Formula; Space group; Case; Theory; Remark; Result; lab value
orthorhombic K3H2F; Immm; -; hybrid DFT (HSE06); -; "cell parameter a 3.922 Å; b 5.544 Å; c lattice constant 11.80 Å; ρ 1.790 g/cm^3; nearest-neighbor distance averaged over all atoms 2.744 Å; mean interatomic distance between potassium and its 6 nearest neighbouring atoms 2.776 Å"; -
rhombohedral Sc4Au3In; R-3m; -; DFT (r2SCAN); -; "cell parameter a 4.840 Å; c lattice constant 23.75 Å; ρ 9.155 g/cm^3; nearest-neighbor distance averaged over all atoms 2.885 Å; minimum nearest-neighbour distance 2.825 Å"; -
monoclinic V5S8; C2/m; -; DFT (r2SCAN); -; "cell parameter a 11.36 Å; b 6.683 Å; c lattice constant 8.004 Å"; b = 6.65 Å (powder X-ray diffraction, on the paper's own axes)
cubic VInF3; Pm-3m; -; DFT (r2SCAN); -; cell parameter a 4.175 Å; -
tetragonal Zr2Si; I4/mcm; substitutional Ir on the Zr site (Ir_Zr), 1 of 16 replaced; DFT (r2SCAN); -; "cell parameter a 6.530 Å; c lattice constant 5.311 Å; mean dopant–neighbour distance over the 15 closest atoms 3.153 Å; relative change in mean atomic volume -2.680 %"; -
tetragonal SrRh2SiGe; I4mm; -; DFT (r2SCAN); -; "cell parameter a 4.151 Å; c lattice constant 10.75 Å"; -
MgCd5Te6; Cm; -; hybrid DFT (HSE06); -; "cell parameter a 8.018 Å; b 13.89 Å; c lattice constant 8.017 Å; ρ 5.335 g/cm^3; nearest-neighbor distance averaged over all atoms 2.824 Å; lattice angle β of the conventional cell 109.5 deg"; -
hexagonal Co3N; -; substitutional Ge on the Co site (Ge_Co), 1 of 18 replaced; DFT (r2SCAN); doubtful; "cell parameter a 4.656 Å; c lattice constant 4.196 Å; mean dopant–neighbour distance over the 2 closest atoms 2.275 Å; relative change in mean atomic volume 4.043 %"; -
In2GaP2Sb; Cm; -; hybrid DFT (HSE06); -; "cell parameter a 13.99 Å; b 4.198 Å; c lattice constant 5.972 Å; ρ 5.044 g/cm^3; nearest-neighbor distance averaged over all atoms 2.494 Å; lattice angle β of the conventional cell 114.9 deg"; -
orthorhombic Sc3InAl2N6; Pmmm; substitutional Sn on the Al site (Sn_Al), 1 of 8 replaced; DFT (r2SCAN); -; "cell parameter a 3.105 Å; b 4.445 Å; c lattice constant 9.405 Å; mean dopant–neighbour distance over the 6 closest atoms 2.232 Å; relative change in mean atomic volume 1.584 %"; -
Ca8Bi5S; I-4; -; DFT (r2SCAN); -; "cell parameter a 9.446 Å; c lattice constant 9.697 Å"; -
rhombohedral Ni3C; -; substitutional Al on the Ni site (Al_Ni), 16.7% Al doping; DFT (r2SCAN); -; "cell parameter a 4.623 Å; c lattice constant 12.96 Å; mean dopant–neighbour distance over the 2 closest atoms 2.074 Å; relative change in mean atomic volume 4.535 %"; -
monoclinic ordered Sc0.5Ga0.5N; C2/m; -; DFT (r2SCAN); -; "cell parameter a 10.24 Å; b 3.093 Å; c lattice constant 5.350 Å; ρ 5.664 g/cm^3; nearest-neighbor distance averaged over all atoms 2.135 Å; lattice angle β of the conventional cell 99.06 deg"; -
tetragonal Mg2HgZnTe4; P-4m2; substitutional Al on the Hg site (Al_Hg), 1 of 4 replaced; DFT (r2SCAN); -; "cell parameter a 4.557 Å; c lattice constant 12.64 Å; mean dopant–neighbour distance over the 4 closest atoms 2.644 Å; relative change in mean atomic volume -0.264 %"; -
tetragonal ScOF; P4_12_12; substitutional P on the O site (P_O), 1 of 16 replaced; hybrid DFT (HSE06); -; "cell parameter a 4.965 Å; c lattice constant 6.397 Å; mean dopant–neighbour distance over the 3 closest atoms 2.446 Å; relative change in mean atomic volume 3.736 %"; -
rhombohedral Ba2PdSe; R-3m; -; hybrid DFT (HSE06); -; "cell parameter a 4.643 Å; c lattice constant 23.07 Å; ρ 5.322 g/cm^3; nearest-neighbor distance averaged over all atoms 3.298 Å; minimum nearest-neighbour distance 3.297 Å"; -
monoclinic Y3Cu7Zn2; C2/m; -; DFT (r2SCAN); -; "cell parameter a 8.966 Å; b 5.176 Å; c lattice constant 8.782 Å"; -
RbLiTeCl6; P312; -; DFT (r2SCAN); -; "cell parameter a 6.645 Å; c lattice constant 7.356 Å"; -
rhombohedral ZrNb3O6; R-3; substitutional Hf on the Nb site (Hf_Nb), 1 of 12 replaced; hybrid DFT (HSE06); -; "cell parameter a 8.170 Å; c lattice constant 14.49 Å; mean dopant–neighbour distance over the 5 closest atoms 2.122 Å; relative change in mean atomic volume 0.670 %"; -
hexagonal Co2Al5; P6_3/mmc; -; DFT-PBEsol; -; "cell parameter a 7.610 Å; c lattice constant 7.520 Å"; a = 7.68 Å (hP28)
V3Al; Pm-3n; Re substituting for Al, 1 in 8; DFT (r2SCAN); -; "cell parameter a 4.779 Å; mean dopant–neighbour distance over the 12 closest atoms 2.664 Å; relative change in mean atomic volume -0.229 %"; -
LiScPdGe; F-43m; Lu substituting for Sc, 25% Lu; hybrid DFT (HSE06); -; "cell parameter a 6.299 Å; mean dopant–neighbour distance over the 8 closest atoms 2.783 Å; relative change in mean atomic volume 2.099 %"; -
HfTaSi2C4; P3m1; -; DFT (r2SCAN); -; "cell parameter a 3.271 Å; c lattice constant 10.93 Å"; -
PdCuAl2; P4/mmm; -; DFT (r2SCAN); -; "cell parameter a 4.249 Å; c lattice constant 3.015 Å"; -
orthorhombic ordered In0.6Ga0.4N; Imm2; -; DFT (r2SCAN); -; "cell parameter a 3.373 Å; b 16.93 Å; c lattice constant 4.824 Å"; -
orthorhombic BaPb4Te5; Immm; -; hybrid DFT (HSE06); -; "cell parameter a 4.674 Å; b 6.631 Å; c lattice constant 23.49 Å; ρ 7.318 g/cm^3; nearest-neighbor distance averaged over all atoms 3.251 Å; mean interatomic distance between tellurium and its 6 nearest neighbouring atoms 3.316 Å"; -
monoclinic Sr2ZnNBi; P2_1/m; substitutional Si on the Bi site (Si_Bi), 1 of 6 replaced; DFT (r2SCAN); -; "cell parameter a 7.190 Å; b 4.152 Å; c lattice constant 8.986 Å; mean dopant–neighbour distance over the 2 closest atoms 2.406 Å; relative change in mean atomic volume -1.869 %"; -
Cd6S4SeTe; P1; -; DFT (r2SCAN); -; "cell parameter a 4.269 Å; b 7.378 Å; c lattice constant 11.28 Å"; -
cubic Laves phase PuIr2; -; -; DFT-PBEsol; -; cell parameter a 7.478 Å; a = 7.531 Å (cubic Laves phase (MgCu2 type))
tetragonal HfZr4TiN6; P4mm; substitutional Se on the N site (Se_N) (site 6 of 6), 1 of 24 replaced; DFT (r2SCAN); -; "cell parameter a 3.239 Å; c lattice constant 13.70 Å; mean dopant–neighbour distance over the 6 closest atoms 2.496 Å; relative change in mean atomic volume 3.002 %"; -
hexagonal UReB3; P6_3/mmc; substitutional Zr on the U site (Zr_U), 1 of 12 replaced; DFT (r2SCAN); -; "cell parameter a 5.057 Å; c lattice constant 5.088 Å; mean dopant–neighbour distance over the 12 closest atoms 2.639 Å; relative change in mean atomic volume -0.338 %"; -
Nb; P63/mmc; -; DFT (r2SCAN); -; "cell parameter a 5.478 Å; c lattice constant 8.645 Å"; -